DFT results

PaO2 [Fm-3m]
functional: r2SCAN
volume: 13.4 Å³/atom
observed: volume = 14.00 Å³/atom (diffraction)

NaAu2Al [P63/mmc]
functional: r²SCAN+rVV10
net magnetic moment μ: 0.00 μB per atom

SrPtSi [P213]
functional: r2SCAN
crystallographic density D$_{x}$: 7.48 g/cm³
decomposition energy (negative if stable): -153 meV atom⁻¹
cohesive energy of the solid: 5.14 eV/atom
DOS at the Fermi level: 0.17 per eV per atom

BaAgPb [P-6m2]
functional: r2SCAN
net magnetic moment μ: 0.00 μB per atom

Sr$_{2}$PdSiC$_{6}$ [P$\bar{6}$m2]
functional: r2SCAN
calculated band gap E$_{g}$: 0.00 eV

bismuth selenide iodide (BiSeI) [Pmmn]
functional: r2SCAN
electronic dielectric constant: 12.85

BaSnGe$_{3}$O$_{9}$ [P$\bar{6}$c2]
functional: r²SCAN+rVV10
E$_{f}$: -2.13 eV/atom

β-lead(II) tellurite
functional: r²SCAN+rVV10
volume: 16.7 Å³/atom
observed: PbTeO3 (C2/c): volume = 17.46 Å³/atom (295 K, diffraction)

Sr$_{2}$Pd$_{2}$Cd [Immm]
functional: r²SCAN+rVV10
crystallographic density D$_{x}$: 6.66 g/cm³
decomposition energy (negative if stable): -9 meV atom⁻¹
cohesive energy of the solid: 3.41 eV/atom
DOS at the Fermi level: 0.45 per eV per atom

LaBr$_{4}$O$_{2}$(ClO$_{2}$) [P1]
functional: derived from perturbation theory for the dielectric response (r²SCAN)
in-plane optical anisotropy Δn: 0.346

CuZn$_{2}$AlS$_{4}$ [Pmn2$_{1}$], temperature: 300
functional: Boltzmann equation in r²SCAN
r2SCAN direction-averaged lattice thermal conductivity κ$_{L}$ at room temperature: 10.7 W m-1 K-1

CaZn(SCN)$_{4}$ [P1]
functional: r2SCAN
crystallographic density D$_{x}$: 1.72 g/cm³
cohesive energy of the solid: 4.86 eV/atom

Ba$_{2}$PtTe [Fm$\bar{3}$m]
functional: r2SCAN
crystallographic density D$_{x}$: 7.45 g/cm³
decomposition energy (negative if stable): 218 meV atom⁻¹
cohesive energy of the solid: 4.30 eV/atom

MgCo$_{3}$SiB [P$\bar{6}$2m]
functional: r2SCAN
calculated band gap E$_{g}$: 0.00 eV

TmScO$_{3}$ [Pnma]
functional: r²SCAN, harmonic
r2SCAN-calculated lowest optical vibrational frequency at Γ (minus sign for imaginary modes): 76 cm^-1
r2SCAN wavenumber of the highest optical mode at Γ excluding the non-analytical term: 678 cm^-1
r2SCAN minimum phonon frequency ω$_{min}$ over cell-doubling modes (< 0 if imaginary): -16 cm^-1
largest imaginary phonon frequency (r2SCAN, given as negative, 0 if none): -16 cm^-1
maximum phonon frequency (r2SCAN): 716 cm^-1

1T-titanium(IV) sulfide
functional: r²SCAN+rVV10
volume: 19.3 Å³/atom
observed: volume = 18.96 Å³/atom (diffraction)

K$_{3}$Ag$_{3}$N$_{2}$ [R$\bar{3}$m]
functional: r2SCAN
crystallographic density D$_{x}$: 4.53 g/cm³
decomposition energy (negative if stable): 273 meV atom⁻¹
cohesive energy of the solid: 2.38 eV/atom

Sc$_{2}$RhO$_{2}$ [I4/mmm], wavelength: 633, thickness: 10
functional: PBEsol, for the best-conducting or the mean polarisation
ħω_p of the lowest plasmon (most conductive polarisation or polarisation average): 9.13 eV

LuWSe$_{2}$Br$_{3}$ [P3]
functional: an independent-particle absorption spectrum (r²SCAN+rVV10, shifted to HSE06's gap)
birefringence at 589 nm: 0.566
n at 589 nm: 2.74
calculated offset of the absorption edge above E$_{g}$: 0.00 eV

CaIr2Si2 [I4/mmm]
functional: r2SCAN
E$_{f}$: -1.03 eV/atom

ScBeGe [P$\bar{6}$2m]
functional: a learned potential, on a structure that the potential relaxed and DFT didn't
MLIP-relaxed volume (no DFT relaxation): 15.23 Å³/atom
MLFF formation energy E$_{form}$ of the MLFF-optimised structure without DFT re-optimisation: -0.452 eV/atom
ΔE$_{MLIP}$ vs. competing phases (MLIP-relaxed, not DFT-relaxed): 182 meV atom⁻¹

Sn3RuMoO4 [R3m], element: Sn
functional: r2SCAN
span of ¹¹⁹Sn chemical isomer shifts among the tin sites: 0.00 mm/s
¹¹⁹Sn quadrupole splitting: 5.26 mm/s

RaSr$_{3}$ [P6$_{3}$/mmc]
functional: PBEsol
E$_{f}$: 0.02 eV/atom

manganese monosulfide (MnS) [P6$_{3}$/mmc]
functional: HSE06
calculated band gap E$_{g}$: 2.43 eV